rSCAN gives YSc4InN6 (space group C2/m) (remark: doubtful: it includes the strain energy of another functional's geometry) a ΔEf of -1.8 eV/atom.
MACE-MPA-0+D3(BJ) (machine-learned potential) predicts that Hf3Si3N8 (space group P-6) has a ΔEf of -1.3 eV/atom.
revPBE predicts that BaSr2Zn3O6 (space group C2) has a ΔEf of -1.9 eV/atom.
r²SCAN predicts that WCo3PtFe3 (space group P-4m2) (remark: doubtful: it includes the strain energy of another functional's geometry) has a ΔEf of 0.1 eV/atom.
LDA gives 1T-platinum ditelluride (remark: doubtful: it includes the strain energy of another functional's geometry) a ΔEf of -0.4 eV/atom. Experimentally, it has a formation enthalpy of -0.28 eV/atom (powder, 298.15 K, calorimetry).
PBE predicts that ordered Hf₀.₇₅Ti₀.₂₅O₂ (space group No. 65) has a ΔEf of -3.2 eV/atom.
LDA predicts that silica (SiO₂) (space group No. 180) (remark: doubtful: it includes the strain energy of another functional's geometry) has a ΔEf of -3.2 eV/atom. Experimentally, SiO2 (α-quartz, P3121) has a formation enthalpy of -911 kJ/mol (298 K).
PBEsol predicts that TaSSe (space group No. 187) (remark: doubtful: it includes the strain energy of another functional's geometry) has a ΔEf of -1.0 eV/atom.